First-principles data

With PET-OMAD-S (machine-learned potential), we obtain for Ag$_2$Al$_2$SSe$_2$Te (No. 5) (biaxially strained by +0.5% in the (001) plane) a volume of 25 Å³ per atom.
With PBEsol+SOC, we obtain for WSb2 (I4/mcm) a density of states within about 0.4 eV of the Fermi level of 0.644 states/eV per atom.
Calculations on BaCuZn (No. 187) with r2SCAN yield a density of states within about 0.2 eV of the Fermi level of 0.661 states/eV per atom, a mean Fermi velocity of 5.252 10⁵ m/s, a Drude plasma energy (mean over directions) of 4.831 eV, a Drude plasma energy (in the basal plane) of 5.187 eV, a Drude plasma energy (along c) of 4.027 eV and a resistivity times mean free path, ρλ (mean over directions) of 14.13 10⁻¹⁶ Ω m².
As measured, YAg2In (Fm-3m) has a volume of 20.66 Å³/atom (diffraction). Calculations on YAg2In (Fm-3m) with TM yield a volume of 20 Å³ per atom.